DFT results

titanium tantalum vanadium carbide TiTa4VC4 (C2/m), +1% biaxial strain in the (001) plane by DFT-PBE -> mean density of states in a window of roughly ±0.2 eV centred on EF 0.267 states/eV per atom
ThSi2 (Fm-3m) by PET-OMat-S (machine-learned potential) -> mean atomic volume 26 Å³ per atom [observed: ThSi2 (P6/mmm): volume = 19.35 Å³/atom (diffraction)]
calcium niobium oxide CaNb2O6 (Fm-3m) by DFT (LDA) -> calculated bandgap energy 1.4 eV
CsKHfF6 (P3m1), -1.2% biaxial strain in the (0001) plane by DFT-PBEsol -> strain along the (0001) plane normal 1.092 %